When TiWS2Se2 in P3m1 is calculated with rSCAN, the calculated bandgap is 0.0 eV.
When tungsten disulfide in P63/mmc (ε_biax = -2% in the (0001) plane) is calculated with GW (G0W0@LDA), the calculated bandgap is 1.3 eV. Experiment gives WS2 (layered van der Waals crystal, P63/mmc) a band gap of 1.4 eV (300 K, ionic liquid-gated ambipolar transistor transfer curves).
We ran DFT-PBE on fluorite-type strontium fluoride (ε_biax = +1.6% in the (110) plane) and found that its calculated bandgap is 6.9 eV.
We ran WC on titanium orthosilicate in Cmmm and found that its calculated bandgap is 1.0 eV.
When 3R-molybdenum disulphide in R3m is calculated with optB88-vdW, the calculated bandgap is 0.9 eV.
When hafnium silicon selenide in P4/nmm is calculated with RPBE, the calculated bandgap is 0.0 eV.
We ran mBJ on AlGaO3 in Cm (ε_biax = -1% in the (001) plane) and found that its calculated bandgap is 5.1 eV. Measurements on AlGaO3 (alloy, R-3c) find a band gap of 6.45 eV (film, XPS energy-loss onset).
When MoZrS4 in P2/m is calculated with rev-vdW-DF2, the calculated bandgap is 0.0 eV.
When SnKI2Br in Amm2 (under 1.5 GPa pressure) is calculated with DFT-PBEsol (remark: doubtful: the gap is so narrow that the bands may be crossed or inverted), the calculated bandgap is 0.0 eV.
We ran revPBE on Pt2PdCoGe2Si2 in I4mm ((001) plane strained biaxially by +1.5%, remaining dimensions unchanged) and found that its calculated bandgap is 0.0 eV.
When ordered W0.5Mo0.5SeTe in Pm (uniaxial strain ε = +2% along [100]) is calculated with rev-vdW-DF2, the calculated bandgap is 0.0 eV.
We ran RPBE+D3 on defect chalcopyrite Al2CdTe4 ((001) plane strained biaxially by +3%, remaining dimensions unchanged) and found that its calculated bandgap is 1.9 eV.